HfOS [P4/nmm]; HSE06; calculated direct gap Eg^dir: 1.99 eV
Ga2AlS3Cl3 [Pc]; PBE; calculated direct gap Eg^dir: 3.37 eV
NaLuF4 [P4/mmm]; HSE06; calculated direct gap Eg^dir: 9.07 eV
MoSBr [F-43m]; HSE06; calculated direct gap Eg^dir: 1.87 eV
Cu2ZnSiS4 [Pmn2_1]; PBEsol; calculated direct gap Eg^dir: 1.36 eV; vs expt.: smallest direct gap = 3.48 eV (wurtz-stannite, single crystal, E parallel to c, extrapolated to 0 K, piezoreflectance)
RbZnAuS2 [Cmme]; HSE06; calculated direct gap Eg^dir: 2.65 eV
KMgInSb2 [P3m1]; HSEsol; calculated direct gap Eg^dir: 0.23 eV; ρ_calc: 4.35 g/cm3; decomposition energy ΔEd (compound minus competing phases): 11 meV per atom
vacancy-ordered double perovskite Rb2PtCl6 [Fm-3m]; HSE06; calculated direct gap Eg^dir: 3.26 eV
ordered K0.5Na0.5F [I4_1/amd]; HSE06; calculated direct gap Eg^dir: 8.04 eV; ρ_calc: 2.57 g/cm3; decomposition energy ΔEd (compound minus competing phases): 50 meV per atom
KLiF2 [Pna21]; HSE06; calculated direct gap Eg^dir: 8.68 eV
BiMg2O2(AsO4) [Cmcm]; r²SCAN; calculated direct gap Eg^dir: 4.08 eV
β-NaLiSO4; r²SCAN; calculated direct gap Eg^dir: 6.51 eV
clinopyroxene ZnSiO3 [C2/c]; HSE06; calculated direct gap Eg^dir: 5.70 eV
KAuI3 [C2/m]; HSE06; calculated direct gap Eg^dir: 1.04 eV
CsSnBr3 [C2/m]; HSE06; calculated direct gap Eg^dir: 2.16 eV
CaMgSi [Pnma]; HSE06; calculated direct gap Eg^dir: 0.32 eV; vs expt.: band gap = 0.26 eV (photoemission)